Compound & Space group & Case & Method & Remark & Result & experiment \\
\hline
Pd$_{5}$Sn & C2/m & +3% biaxial strain in the (010) plane & HSE06 hybrid DFT & - & calculated band gap 0.0 eV & - \\
SrSnO3 & Cmcm & - & PET-OMAD-S (machine-learned potential) & - & bulk modulus B 132 GPa & - \\
ScAu$_{4}$ & I4/m & +2.4% uniaxial strain along [110], other dimensions held & PET-OMat-S (machine-learned potential) & - & total energy per atom referenced to zero strain 5.195 meV/atom; applied uniaxial stress (σ > 0 for tension) 3.688 GPa & - \\
Sc$_{4}$Ga$_{2}$CN & P$\bar{3}$m1 & - & PET-MAD-S 1.6 (machine-learned potential) & without LO-TO splitting & highest-frequency Γ mode without LO–TO splitting 563 cm⁻¹ & - \\
Rb4SeTe & R-3m & - & r2SCAN+D3(BJ) & - & atomic volume 46 Å³ per atom & - \\
BeCdPo2 & Pmn21 & - & HSE06 hybrid DFT & - & formation energy per atom -0.3 eV atom⁻¹ & - \\
VAu & Cmmm & - & r2SCAN+SOC & - & density of states N(E) averaged over approximately E$_{F}$ ± 0.2 eV 1.042 states/eV per atom; ⟨v$_{F}$⟩ 2.535 10⁵ m/s & - \\
Sr$_{4}$Au$_{4}$InAg$_{3}$ & P1 & - & PET-OMAD-S (machine-learned potential) & - & formation energy per atom -0.5 eV atom⁻¹ & - \\
Ga3Al2As5 & R3m & - & GGA-PBEsol & doubtful: two programs disagree under PBEsol & lattice thermal conductivity in the c direction at 300 K 22.14 W/m-K & - \\
Ba$_{2}$SeH$_{2}$ & I4/mmm & +1% biaxial strain in the (100) plane & HISS & - & calculated lowest direct bandgap 3.207 eV; total energy per atom referenced to zero strain 1.322 meV/atom; mean in-plane normal stress in the tension-positive convention 0.869 GPa & - \\
RbScCdBr6 & P312 & - & GGA-PBEsol & - & shear modulus (VRH average) 5.11 GPa; Young's modulus (Voigt–Reuss–Hill average) 13.62 GPa; elastic stiffness coefficient c$_{11}$ 28.35 GPa; elastic stiffness coefficient c$_{12}$ 14.26 GPa; elastic stiffness coefficient c$_{13}$ 10.08 GPa & - \\
SrRu$_{2}$GeAs & I4mm & +2% biaxial strain in the (001) plane & HSE06 hybrid DFT & - & density of states N(E) averaged over approximately E$_{F}$ ± 0.2 eV 0.359 states/eV per atom; total energy per atom referenced to zero strain 11.95 meV/atom; mean in-plane normal stress in the tension-positive convention 5.059 GPa & - \\
BeCd$_{2}$O$_{3}$ & Imm2 & on the lattice of BeZn2O3 & GGA-PBEsol & - & average nearest-neighbor distance 1.704 Å; average nearest-neighbor distance at the 4-coordinate Cd site 2.046 Å & - \\
SnSi$_{3}$ & P3m1 & -1% uniaxial strain along [0001] & r2SCAN meta-GGA & without LO-TO splitting & highest-frequency Γ mode without LO–TO splitting 475 cm⁻¹ & - \\
ScNiGe & P6$_{3}$mc & - & PET-OMat-S (machine-learned potential) & - & atomic volume 16 Å³ per atom & - \\
vanadium monoselenide & P$\bar{6}$m2 & - & r2SCAN meta-GGA & - & atomic volume 15 Å³ per atom & VSe (P63/mmc): volume = 16.59 Å³/atom (diffraction) \\